[HSE06] As1 Cd1 Ga1 Se1 (R3m), in the CdGaSbSe lattice: calculated min. direct gap = 0.289 eV
[HSE06] ordered GeSe0.5Te0.5 (Cm): calculated min. direct gap = 1.260 eV
[r2SCAN+D3(BJ)] PtS2 (platinum disulphide) (R-3m): calculated min. direct gap = 1.573 eV
[PBEsol] K1 La1 O6 Zr2 (C2/m): calculated min. direct gap = 3.828 eV
[B1WC] C7H6FN3O4S2 (P1), -1.2% biaxial strain in the (001) plane: calculated min. direct gap = 4.720 eV
[GW (G0W0 from HSE06)] AsNS2Cl6 (Immm), on the lattice of SbNS2Cl6: calculated min. direct gap = 4.139 eV
[PBE0] Br1 F2 Na1 (R-3m), external pressure of 15 GPa: calculated min. direct gap = 2.968 eV
[DD-RSH-CAM] Ga1 O3 Sb1 (P4mm): calculated min. direct gap = 3.674 eV
[HSE06] stannite copper cadmium germanium selenide (I-42m), under biaxial strain of +2% in the (001) plane: calculated min. direct gap = 0.712 eV; vs observed: unstrained Cu2CdGeSe4 (I-42m): band gap = 1.29 eV (300 K)
[GLLB-SC] Sn3Br2I4 (P-3m1): calculated min. direct gap = 2.865 eV
[optB86b-vdW] fergusonite lutetium orthoniobate, under biaxial strain of +4.5% in the (001) plane: calculated min. direct gap = 3.674 eV
[r2SCAN] Mg3 S5 Se1 Zn3 (P1): calculated min. direct gap = 3.224 eV
[r2SCAN] tetragonal SrTiO3 (I4/mcm), -0.75% biaxial strain in the (110) plane: calculated min. direct gap = 2.299 eV; vs observed: unstrained SrTiO3 (perovskite, I4/mcm): band gap = 3.26 eV (single crystal, 3 K, optical absorption)
[PBEsol+D3(BJ)] chalcopyrite CuGaS2 (I-42d), -3.6% biaxial strain in the (110) plane, other dimensions held: calculated min. direct gap = 1.133 eV; vs observed: unstrained CuGaS2 (I-42d): band gap = 2.4 eV
[HSE06] ordered MgSb0.5As1.5 (Cmc2_1), external pressure of 2 GPa: calculated min. direct gap = 1.504 eV
[GW (G0W0 from HSE06)] CdSe (cadmium(II) selenide) (I-43m): calculated min. direct gap = 2.411 eV, median optical transition energy = 6.272 eV; vs observed: CdSe (α, P63mc): band gap = 1.74 eV (298 K)
[PBEsol] BaSrInSbO6 (F-43m), on the lattice of BaSrNiSbO6: calculated min. direct gap = 2.499 eV
[rev-vdW-DF2] ordered GaSe0.5S0.5 (P-6m2): calculated min. direct gap = 0.953 eV
[DD-RSH-CAM] O6 Sn1 Ta2 (C2/c), (010)-plane biaxial strain: -4.5%, cell clamped out of plane: calculated min. direct gap = 3.189 eV
[evGW0@r2SCAN] ScZn3AlO6 (R3m): calculated min. direct gap = 4.469 eV
[evGW@r2SCAN] Br4 Rb2 S1 (I4/mmm), shear strain of +3% between the [100] and [001] directions: calculated min. direct gap = 5.185 eV
[HSE06+D3(BJ)] Au1 P1 Se2 (Pm): calculated min. direct gap = 0.792 eV
[r2SCAN+D4] Ag1 S1 Sb1 Se1 (R3m): calculated min. direct gap = 0.973 eV
[HSE12] Li2MgSiTe4 (I-4), on the lattice of Li2MgGeTe4: calculated min. direct gap = 2.952 eV
[HSE06] Rb2K2ZnP2 (R-3m), +2.4% uniaxial strain along [1-100]: calculated min. direct gap = 1.589 eV, E(ε) − E(0) = 1.440 meV per atom, uniaxial tensile stress (negative in compression) = 0.526 GPa
[HSE06] B6 N1 P5 (Pmm2): calculated min. direct gap = 1.745 eV
[rVV10] Ga2S3 (digallium trisulfide) (Cm), +1.6% [001] uniaxial strain: calculated min. direct gap = 1.285 eV; vs observed: unstrained Ga2S3 (Cc): band gap = 2.8 eV
[HSE06] Cs1 P1 Zn1 (P-6m2): calculated min. direct gap = 1.510 eV, G_Hill = 24.18 GPa, E_VRH = 59.25 GPa, elastic stiffness coefficient c11 = 96.06 GPa, elastic stiffness coefficient c12 = 27.35 GPa, elastic stiffness coefficient c13 = 7.70 GPa
[evGW@r2SCAN] bcc argon: calculated min. direct gap = 14.69 eV; vs observed: Ar (solid, Fm-3m): band gap = 13.85 eV (exciton series limit, solidified gas, electron energy loss)
[HSE06] Ba2In2O5 (Ima2): calculated min. direct gap = 2.195 eV; vs observed: optical gap = 2.94 eV (at an unstated temperature, by diffuse reflectance spectroscopy, on a polycrystal)
[HSE06@PBE] ordered In0.5Ga0.5S0.5Se0.5, free-standing 2D crystal, biaxially strained in plane by -0.75%: calculated min. direct gap = 3.098 eV
[WC] Ca2TiO4 (I4/mmm): calculated min. direct gap = 2.240 eV